DFT results

Calculations on RbLiCdS2 in F222, no. 22 with HSE06 yield a volume of 25 Å3/atom.
With MACE-MPA-0 (machine-learned potential), we obtain for Sr5AgO6 in C2/m a volume of 17 Å3/atom.
With r²SCAN+rVV10, we obtain for HfPdNiAl in P63mc, no. 186 a volume of 15 Å3/atom.
Calculations on Ba3Au3Ag2 in Cmcm, no. 63 with MACE-MPA-0 (machine-learned potential) yield a volume of 32 Å3/atom.
With PBEsol, we obtain for Mg4Cd6SeS3Te6 in C2, no. 5 a volume of 30 Å3/atom.
With r²SCAN+rVV10, we obtain for PdNiAu2Sn6 in P21/c, no. 14 a volume of 22 Å3/atom.
Calculations on W4Mo in I4/m, no. 87 with EAM (force field) yield a volume of 16 Å3/atom.
With PBEsol, we obtain for ZrWAg in P4/nmm, no. 129 (remark: doubtful: the cell's symmetry or starting geometry may have kept it from a lower structure) a volume of 18 Å3/atom.
With PET-OMAD-S+D3(BJ) (machine-learned potential), we obtain for Ta2W2O11 in R-3m, no. 166 a volume of 15 Å3/atom.
Calculations on Mg4Pt5Cu in P4/mmm, no. 123 with MACE-MPA-0 (machine-learned potential) yield a volume of 15 Å3/atom.
With PBEsol, we obtain for TaNb3Zn4 in I4mm, no. 107 a volume of 16 Å3/atom.
With r2SCAN, we obtain for MgHf2Ni2 in P4/mbm a volume of 17 Å3/atom.
Calculations on lead(IV) oxide in Pnma, no. 62 with SevenNet-0 (machine-learned potential) yield a volume of 14 Å3/atom. In experiments on PbO2 (P42/mnm), the volume is 13.88 Å³/atom (diffraction).
With PET-OMat-S (machine-learned potential), we obtain for FeNi2O4 in Fd-3m, no. 227 a volume of 10 Å3/atom.
With PET-OMat-S (machine-learned potential), we obtain for Ga4Al2PSb2As3 in P1, no. 1 a volume of 25 Å3/atom.
Calculations on Rb2CaH4 in I4/mmm, no. 139 with PBEsol yield a volume of 21 Å3/atom. When Rb2CaH4 (I4/mmm) is measured, the volume is 21.57 Å³/atom (diffraction).